DFT results

crystal, space group, functional, remark, ω_max(Γ) [1/cm], experiment
Ga₂S₃, C2/c, r2SCAN+rVV10, without LO-TO splitting, 419, "Ga2S3 (Cc): highest zone-centre phonon 411 cm⁻¹ (powder, infrared spectroscopy)"
K₂Ti(OH)₆, R3̄, r²SCAN, without LO-TO splitting, 3502, -
Rb2TeI2Cl4, C2/m, r2SCAN+rVV10, without LO-TO splitting, 267, -
Cs₂PoSe₂, Immm, r²SCAN, without LO-TO splitting, 152, -
NiGa₂Se₄, I4/m, r2SCAN+rVV10, without LO-TO splitting, 290, -
monoclinic NaSbS₂, -, r2SCAN+rVV10, without LO-TO splitting, 311, -
orthorhombic GeSe, -, r2SCAN+rVV10, without LO-TO splitting, 232, "GeSe (gamma, hexagonal layered, P63mc): highest zone-centre phonon 269 cm⁻¹ (Raman spectroscopy)"
BiSbS₂I₂, Pmc2₁, r2SCAN+rVV10, without LO-TO splitting, 317, -
TlTaF6, R-3, r²SCAN, without LO-TO splitting, 683, -
calcite CaCO3, R-3c, HSE, without LO-TO splitting, 1485, "CaCO3 (calcite, R-3c): highest zone-centre phonon 1440 cm⁻¹ (powder, film, micro-Raman)"
BaAl₂TeBr₆, P1, r2SCAN+rVV10, without LO-TO splitting, 406, -
ordered K₀.₅Na₀.₅BeF₃, P1̄, r2SCAN+rVV10, without LO-TO splitting, 951, -
LiPb₂Br₅, C2/c, r2SCAN+rVV10, without LO-TO splitting, 262, -
Na₂Sn₂O₃, R32, r²SCAN, without LO-TO splitting, 671, -
RbAu₃Se₂, P3̄m1, r²SCAN, without LO-TO splitting, 241, -
Th₂Si(P₂O₇)₃, P2₁, r²SCAN, without LO-TO splitting, 1286, -